Simulation summary

| Crystal | Space group | System | Method | Computed E_g [eV] | observed |
|---|---|---|---|---|---|
| CoGe2 | Cmce, orthorhombic | - | TPSS | 0.00 | CoGe2 (phase not stated): band gap 0 eV (metallic, no gap) |
| Ge5C7 | P3m1, trigonal | external pressure of 4 GPa | r2SCAN+rVV10 | 0.00 | - |
| CuAu-ordered AlGaAs2 | - | - | HSE06@PBE | 1.77 | - |
| marcasite-type RuSb2 | Pnnm, orthorhombic | +2.4% equibiaxial strain in (001), other strain components zero | B3LYP | 1.07 | unstrained RuSb2 (marcasite, Pnnm): band gap 0.29 eV (single crystal, electrical resistivity) |
| MgZnO2 | P3m1 | +1.5% biaxial strain in the (0001) plane | HSE06@PBE | 3.57 | Mg0.5Zn0.5O (alloy): band gap 4.5 eV (film, metastable solid solution) |
| Zr2PbBaO6 | Pmm2, orthorhombic | -3.6% [100] uniaxial strain | PBE | 3.57 | - |
| Ta2F | Fmmm, orthorhombic | - | r2SCAN+SOC | 0.00 | - |
| SiSe2 | I-42d, tetragonal | fixed GeSe2 cell | r2SCAN | 2.78 | unstrained SiSe2 (phase not stated): band gap 2.4 eV |